First-principles data

* tetragonal Na2HgSiTe4 in I-42m, #121: DFT (LDA) atomic volume 33 Å3/atom
* hexagonal LaNbSi3 in P63/mmc, #194: DFT (r2SCAN) atomic volume 20 Å3/atom
* hexagonal silica in P6322, #182: rev-vdW-DF2 atomic volume 15 Å3/atom; vs observed: SiO2 (P3221): volume = 12.58 Å³/atom (298 K, diffraction)
* orthorhombic Zn2CdHgS3Se in Amm2, #38, +0.75% isotropic strain within the (100) plane: r2SCAN-L atomic volume 24 Å3/atom
* monoclinic In8SnPb in C2/m, #12: DFT (r2SCAN) atomic volume 27 Å3/atom
* rhombohedral Pd3Te2 in R32, #155: hybrid DFT (HSE06) atomic volume 21 Å3/atom
* cubic MnSnF6 in Fm-3m, #225: hybrid DFT (HSE06) (remark: not the ground state) atomic volume 17 Å3/atom; vs observed: MnSnF6 (R-3): volume = 14.93 Å³/atom (diffraction)
* tetragonal Pd5Ag in P4/mmm, #123: optPBE-vdW atomic volume 16 Å3/atom
* monoclinic Ca2MnNi2 in C2/m, #12: DFT (PBEsol) atomic volume 19 Å3/atom
* orthorhombic Zr3Ru3Ir3Al2In in Imm2, #44: DFT (PBEsol) atomic volume 16 Å3/atom
* orthorhombic SnSi5 in Imm2, #44, uniaxial [001] strain of -3%: GFN1-xTB (tight binding) atomic volume 23 Å3/atom
* BaZnOTe in P63mc: MS0 atomic volume 26 Å3/atom
* rhombohedral LiLaO2 in R-3m, #166: optPBE-vdW atomic volume 18 Å3/atom
* MgCd3S2TeSe in Cm: r2SCAN+D4 atomic volume 28 Å3/atom
* tetragonal cadmium tin arsenide in P-4m2, #115: DFT (r2SCAN) atomic volume 28 Å3/atom
* orthorhombic SnGe2Si5 in Pmm2, #25, -2.4% isotropic strain within the (100) plane: OFR2 atomic volume 21 Å3/atom